Computed values

- ScAgMo$_{2}$O$_{8}$ (space group I$\bar{4}$m2), pressure: 7.5 GPa: DFT (PBEsol) calculated smallest direct gap 0.851 eV
- ordered Cd$_{0.2}$Zn$_{0.8}$Se (space group I$\bar{4}$m2), fixed MgZn$_{4}$Se$_{5}$ cell: TASK calculated smallest direct gap 2.595 eV [lab value: Cd0.2Zn0.8Se (alloy, zincblende, F-43m): band gap 2.37 eV (film, 300 K, spectroscopic ellipsometry)]
- ordered Sr$_{0.5}$Ca$_{0.5}$Te (space group P4/mmm): mTASK calculated smallest direct gap 3.341 eV
- GeAlSbSe (space group P3m1): HSE06+D3(BJ) calculated smallest direct gap 1.107 eV, hole mass (harmonic mean over directions) 0.258 m_e
- CaAl$_{2}$As$_{2}$ (space group R$\bar{3}$m), fixed CaIn$_{2}$As$_{2}$ cell: GW (G₀W₀@r²SCAN) calculated smallest direct gap 0.888 eV
- Rb$_{2}$TlPO$_{4}$ (space group Imm2), fixed K$_{2}$TlPO$_{4}$ cell: HSE06 hybrid DFT calculated smallest direct gap 5.359 eV
- SrLi6F8 (space group R-3): r²SCAN+D3(BJ) calculated smallest direct gap 8.422 eV
- CaMgSe$_{2}$ (space group R$\bar{3}$m): DD-PBE0 calculated smallest direct gap 3.653 eV
- CsGaNH (space group P3m1): M06 calculated smallest direct gap 3.387 eV
- rock-salt MgSe (space group Fm-3m), -4.5% uniaxial strain along [111]: DD-r²SCANH calculated smallest direct gap 4.109 eV [lab value: unstrained MgSe (zinc blende, F-43m): band gap 4.05 eV (300 K)]
- In$_{3}$GaP$_{2}$As$_{2}$ (space group P3m1): r2SCAN meta-GGA calculated smallest direct gap 0.409 eV
- LaScTa2O8 (space group C2): RS-DDH calculated smallest direct gap 5.911 eV
- Ir$_{4}$Bi$_{4}$Se$_{3}$S (space group R3): optB88-vdW calculated smallest direct gap 1.137 eV
- Al$_{6}$P$_{2}$AsSb$_{3}$ (space group P3m1): DFT-LDA calculated smallest direct gap 0.243 eV
- Mg$_{5}$ZnO$_{6}$ (space group P$\bar{3}$m1), pressure: 20 GPa: r2SCAN meta-GGA calculated smallest direct gap 5.004 eV
- Rb$_{2}$PbCd$_{2}$Se$_{4}$ (space group C2/m), uniaxial ε_[010] = +3%, ε$_{⊥}$ = 0: rVV10 calculated smallest direct gap 1.540 eV
- anatase-type ZrO2 (space group I41/amd), +1.2% biaxial strain in the (110) plane: mBJ calculated smallest direct gap 5.024 eV [lab value: unstrained ZrO2 (monoclinic, P21/c): smallest direct gap 5.3 eV (electron energy loss spectroscopy)]
- Ga$_{2}$AlPSb$_{2}$ (space group Imm2), fixed Ga$_{2}$AlPAs$_{2}$ cell: GW (G₀W₀@r²SCAN) calculated smallest direct gap 1.058 eV
- Cs$_{2}$KCoH$_{6}$ (space group Fm$\bar{3}$m): HSE06 hybrid DFT calculated smallest direct gap 4.187 eV, shear modulus (Hill average) 13.49 GPa, Young's modulus (Hill average) 33.93 GPa, elastic constant C11 36.25 GPa, elastic constant C12 16.82 GPa, elastic constant C44 16.81 GPa
- MgCd$_{2}$ZnSe$_{4}$ (space group Pm), pressure: 1 GPa: evGW@r²SCAN calculated smallest direct gap 2.607 eV
- CaCu$_{2}$SiO$_{4}$ (space group I$\bar{4}$2m): GW (G₀W₀@HSE06) (remark: doubtful: differences from other cells or methods may come from unequal k-meshes, smearings or other settings) calculated smallest direct gap 2.750 eV
- alpha-nitrogen (N), pressure: 2 GPa: vdW-DF3-opt1 calculated smallest direct gap 6.735 eV [lab value: N2 (Pa-3): optical gap 8.5 eV (film, 6 K, VUV absorption)]
- K$_{2}$AsF$_{5}$ (space group I4mm): QSGW calculated smallest direct gap 9.745 eV
- NaYS$_{2}$ (space group R$\bar{3}$m): GW (G₀W₀@r²SCAN) calculated smallest direct gap 4.775 eV